{"compound": "La2TaSbO8", "space_group": "Cm", "system": "-1% biaxial strain in the (010) plane", "method": "r²SCAN", "remark": "doubtful: it includes the strain energy of another functional's geometry", "E_strain [meV atom⁻¹]": 3.792}
{"compound": "ordered GaP0.875As0.125", "space_group": "R3", "system": "+2% biaxial strain in the (0001) plane", "method": "GGA-PBE", "remark": "doubtful: the gap is so narrow that the bands may be crossed or inverted", "calculated lowest direct band-gap energy E_dir [eV]": 0.120}
{"compound": "ordered NiGe0.5Si0.5", "space_group": "P2_1", "method": "DFT-LDA", "electronic DOS in a window of about ±0.2 eV centered on the Fermi energy [states/eV per atom]": 0.372}
{"compound": "ordered In0.2Ga0.8Sb", "space_group": "R3m", "system": "-1% uniaxial strain along [0001]", "method": "GGA-PBEsol", "strain averaged over the two transverse directions [%]": 0.257}
{"compound": "Ba2CoWO6", "space_group": "Fm-3m", "method": "WC", "calculated bandgap [eV]": 0.00, "experiment": "optical gap = 2.6 eV (single crystal, surface photovoltage at room temperature)"}
{"compound": "ordered Mg0.75Zn0.25Se", "space_group": "Cm", "method": "SevenNet-l3i5 (machine-learned potential)", "remark": "without LO-TO splitting", "highest-frequency Γ mode without LO–TO splitting [cm-1]": 299}
{"compound": "WSTe", "space_group": "P-3m1", "system": "P-3m1 order with 15% unlike pairs", "method": "SevenNet-l3i5+D3(BJ) (machine-learned potential)", "E_f [eV atom⁻¹]": -0.46}
{"compound": "ordered Sn0.5Ge0.5O", "space_group": "P4/nmm", "method": "HSE06@PBE", "calculated bandgap [eV]": 0.96}
{"compound": "ordered In0.5Ga0.5Se", "space_group": "P6_3mc", "method": "vdW-DF-cx", "remark": "without LO-TO splitting", "highest-frequency Γ mode without LO–TO splitting [cm-1]": 268}
{"compound": "Cr2Ni3B6", "space_group": "Amm2", "method": "GGA-PBE", "E_f [eV atom⁻¹]": -0.33}
{"compound": "Pb3Si7", "space_group": "R3m", "method": "r²SCAN", "electronic DOS in a window of about ±0.2 eV centered on the Fermi energy [states/eV per atom]": 0.061}
{"compound": "Cu2InGaO4", "space_group": "P-6m2", "method": "AM05", "calculated bandgap [eV]": 0.33}
{"compound": "Hg2Ge", "space_group": "I41/amd", "method": "r²SCAN", "electronic DOS in a window of about ±0.2 eV centered on the Fermi energy [states/eV per atom]": 0.429}
{"compound": "Sc2BiAlO6", "space_group": "R3", "method": "GGA-PBE", "calculated bandgap [eV]": 2.60}
{"compound": "CdCl2", "space_group": "R-3m", "system": "-0.75% uniaxial strain along [1-100]", "method": "DFT-LDA", "remark": "without LO-TO splitting", "highest-frequency Γ mode without LO–TO splitting [cm-1]": 239}
{"compound": "NaC12", "space_group": "P6/mmm", "method": "rev-vdW-DF2", "ρ [g/cm3]": 2.260, "average nearest-neighbor distance [Å]": 1.527, "a-axis length [Å]": 4.299, "unit-cell parameter c [Å]": 7.671, "⟨dNN⟩ (Na site, 12-fold coordination) [Å]": 2.666}
{"compound": "ZrPtS4", "system": "two-dimensional crystal, +1.6% uniaxial strain along a shortest lattice vector, other dimensions held", "method": "GGA-PBE", "E_strain [meV atom⁻¹]": 2.365, "uniaxial stress as force per unit width (positive for tension) [N/m]": 1.365}
{"compound": "hexagonal Li3P", "space_group": "P6_3/mmc", "system": "+1% biaxial strain in the (0001) plane", "method": "CHGNet 0.3.0 (machine-learned potential)", "frequency of the lowest Γ-point optical mode (negative values denote imaginary frequencies) [cm-1]": 102.4}
{"compound": "MnFePtNi5", "space_group": "Pmmm", "method": "GGA-PBEsol", "remark": "doubtful: it includes the strain energy of another functional's geometry", "E_f [eV atom⁻¹]": -0.11}
{"compound": "SiPb", "space_group": "P63/mmc", "method": "optB86b-vdW", "electronic DOS in a window of about ±0.2 eV centered on the Fermi energy [states/eV per atom]": 0.582}
{"compound": "CdSnN2", "space_group": "R3m", "system": "at 3 GPa", "method": "GGA-PBE", "cell volume per atom [Å3/atom]": 16.0}
{"compound": "CsGaRe2O6", "space_group": "P4/mmm", "method": "GGA-PBEsol", "remark": "doubtful", "net magnetic moment μ [Bohr magnetons per atom]": 0.03}
{"compound": "PtNiSi2", "space_group": "Pmc2_1", "system": "+3.6% uniaxial strain along [010], other dimensions held", "method": "vdW-DF-cx", "electronic DOS in a window of about ±0.2 eV centered on the Fermi energy [states/eV per atom]": 0.298}
{"compound": "ordered W0.5Mo0.5", "space_group": "Cmmm", "method": "r²SCAN", "electronic DOS in a window of about ±0.2 eV centered on the Fermi energy [states/eV per atom]": 0.476, "mean Fermi speed [10⁵ m/s]": 8.254}
{"compound": "GeBi3GaTe7", "space_group": "P3m1", "method": "rVV10", "E_f [eV atom⁻¹]": -0.17}
{"compound": "Li2NbOsS6", "space_group": "R-3", "method": "MACE-MPA-0 (machine-learned potential)", "cell volume per atom [Å3/atom]": 17.9}
{"compound": "TiGeO4", "space_group": "Cmmm", "system": "on the lattice of SiGeO4", "method": "GGA-PBEsol", "remark": "without LO-TO splitting", "highest-frequency Γ mode without LO–TO splitting [cm-1]": 988}
{"compound": "Mg2Cd2HgS5", "space_group": "R3m", "method": "PBE+D3(BJ)", "orientationally averaged effective hole mass (harmonic average) [m_e]": 0.359}
{"compound": "NaBiH6", "space_group": "R-3", "system": "-0.75% biaxial strain in the (0001) plane", "method": "GGA-PBEsol", "calculated bandgap [eV]": 0.00}
{"compound": "AuCu3Sn4", "space_group": "C2/m", "system": "+1.6% biaxial strain in the (001) plane", "method": "GGA-PBEsol", "maximum distance from Cu to its first-shell neighbors [Å]": 2.810, "strain along the (001) plane normal [%]": -1.368}
{"compound": "WMoSe2Te2", "space_group": "Cm", "system": "-1.2% uniaxial strain along [010]", "method": "rev-vdW-DF2", "cell volume per atom [Å3/atom]": 22.9}
{"compound": "SnC3Si", "space_group": "R3m", "method": "PET-MAD-S 1.6 (machine-learned potential)", "Voigt–Reuss–Hill shear modulus [GPa]": 102.3, "Young's modulus (Voigt–Reuss–Hill average) [GPa]": 259.5, "C11 [GPa]": 303.2, "C12 [GPa]": 144.4, "C13 [GPa]": 77.77, "C33 [GPa]": 486.7}